DFT results

rock-salt rubidium iodide [Fm-3m, #225]; DFT-PBEsol; Voigt–Reuss–Hill shear modulus: 5.27 GPa; VRH-averaged elastic modulus E: 13.64 GPa; c11: 27.36 GPa; c12: 2.90 GPa; c44: 2.75 GPa; ν_H: 0.294 [measured: shear modulus = 4.99 GPa (rock salt, 295 K, Hill average of measured single-crystal constants, ultrasonic pulse), Young's modulus = 13.04 GPa (NaCl structure, polycrystal, 298 K, Voigt-Reuss-Hill average of single-crystal constants, from single-crystal elastic constants), C11 = 25.8 GPa (295 K), C12 = 3.7 GPa (NaCl structure, single crystal, 298 K, adiabatic, ultrasonic), C44 = 2.8 GPa (295 K), Poisson's ratio = 0.303 (rock salt, 298 K, Hill average of measured single-crystal constants, ultrasonic pulse)]
cadmium thiogallate (CdGa2S4), under 1.5 GPa pressure; HSE03; calculated electronic band gap: 3.3 eV [measured: CdGa2S4 (I-4) at ambient pressure: band gap = 3.58 eV (300 K)]
TaMo [P4/nmm], 4 + 4 superlattice; DFT-r2SCAN; density of states N(E) averaged over approximately E_F ± 0.4 eV: 0.672 states/eV per atom
ZrTaC2 [P-6m2], on the lattice of ZrWC2; DFT-r2SCAN; in-plane ρλ product: 11.18 10⁻¹⁶ Ω m²; ρλ figure of merit for c-axis transport: 7.431 10⁻¹⁶ Ω m²
face-centered cubic platinum, uniaxial ε_[110] = +4.5%, ε_⊥ = 0; MEAM (force field); strain energy: 30.44 meV per atom; uniaxial stress (tension positive): 13.19 GPa
VTa2TiC4 [P4/mmm, #123]; MACE-MPA-0 (machine-learned potential); average volume per atom: 10 Å³ per atom
AgCuSn2 [P-3m1]; MACE-MPA-0 (machine-learned potential) (remark: without LO-TO splitting); highest phonon wavenumber at q = 0 (without LO–TO splitting): 164 1/cm
ZrRuNiSi2 [I-4m2]; DFT-PBEsol; a: 3.798 Å; cell parameter along the c axis: 9.910 Å; crystal density: 7.138 g cm⁻³; average nearest-neighbor distance: 2.433 Å